PET-OMat-S (machine-learned potential) predicts that Cd1 K2 S1 Te2 Zn1 (Cm) has a V/N of 33.0 Å3/atom.
HSE06 hybrid DFT gives Nb1 O6 Sn1 Ta1 (Cm) (+1% equibiaxial strain in (001)) a theoretical smallest valence-to-conduction band gap at the same k-point of 3.775 eV, a strain-induced change in total energy of 1.850 meV per atom and a mean in-plane stress (negative in compression) of 1.901 GPa.
MACE-MPA-0 (machine-learned potential) gives Fe3 Ni2 (Immm) (remark: without LO-TO splitting) a maximum zone-center phonon frequency (no LO-TO splitting) of 228 cm⁻¹.
DFT (PBEsol) gives Cd1 Mg1 Se2 (P4̄m2) (+1.5% equibiaxial strain in (100)) a strain-induced change in total energy of 2.845 meV per atom and a mean in-plane stress (negative in compression) of 1.125 GPa.
r2SCAN+rVV10 predicts that Pb3Bi2Te6 (R-3m) has a theoretical density of 7.888 g/cm^3, a mean distance to the closest neighbouring atom of 3.167 angstrom, a lattice parameter a of 4.494 angstrom, a unit-cell parameter c of 65.18 angstrom and an average first-shell bond length around the Te site of 3.206 angstrom.
r2SCAN meta-GGA predicts that Ag1 Bi1 Sr1 (I4₁md) (at a pressure of 4 GPa) has a lattice parameter a of 4.566 angstrom, a unit-cell parameter c of 16.73 angstrom, a theoretical density of 7.701 g/cm^3, a mean distance to the closest neighbouring atom of 2.971 angstrom, a shortest Bi–neighbor distance in the first coordination shell of 2.708 angstrom and a maximum first-shell Bi–neighbour separation r_max of 2.726 angstrom.
r2SCAN+D3(BJ) gives Al1 In1 S1 Se2 (Cc) a highest zone-center phonon frequency of the computed cell of 497.4 cm⁻¹.
r2SCAN meta-GGA gives As1 Li1 N2 (I4̄2d) a frequency of the lowest Γ-point optical mode (negative values denote imaginary frequencies) of 296.6 cm⁻¹, a mean high-frequency relative permittivity of 4.637, an orientationally averaged refractive index in the long-wavelength limit of 2.153 and an optical anisotropy Δn (n_e − n_o) of 0.092.
DFT (PBEsol) predicts that Ag1 Pt1 Sb1 (F4̄3m) (remark: doubtful: two programs disagree under PBEsol) has a λ of 1.261.
PET-OMat-S (machine-learned potential) gives ScCo2Pb (Fm-3m) a Hill-averaged shear modulus G_H of 68.64 GPa, an aggregate Young's modulus Y (VRH) of 175.4 GPa, a single-crystal elastic constant C11 of 207.1 GPa, a single-crystal elastic constant C12 of 93.86 GPa, a single-crystal elastic constant C44 of 78.04 GPa and a ν_VRH of 0.278.
SCAN gives N1 Ta2 Ti1 (P4/nmm) (fixed TiV₂N cell) an electronic DOS in a window of about ±0.2 eV centered on the Fermi energy of 0.489 states/eV per atom.
HSE06 hybrid DFT gives O3 Rb2 Te1 (P321) (-0.75% equibiaxial strain in (0001)) an ε_⊥ (normal to the (0001) plane) of 0.477 %.
DFT (PBEsol) gives Br4 Li1 Ru1 (I4̄) (remark: doubtful: a missing or small moment may come from starting with too little spin, or none) a largest on-site spin moment of 0.669 μ_B.
When FeS2 (Pa-3) at ambient pressure is measured, the volume is 13.25 Å³/atom (295 K, diffraction). PET-MAD-S 1.6 (machine-learned potential) predicts that pyrite FeS₂ (at a pressure of 10 GPa) has a V/N of 12.4 Å3/atom.
HSE06 hybrid DFT gives Au2 Na1 P1 Se4 (I222) (at a pressure of 1.5 GPa) a V/N of 25.3 Å3/atom.
r2SCAN meta-GGA gives Pt2 Ru1 Zn1 (I4̄m2) a basal-plane resistivity scaling figure of merit (ρ_0λ) of 15.54 10⁻¹⁶ Ω m² and an out-of-plane (c-axis) ρλ product of 19.85 10⁻¹⁶ Ω m².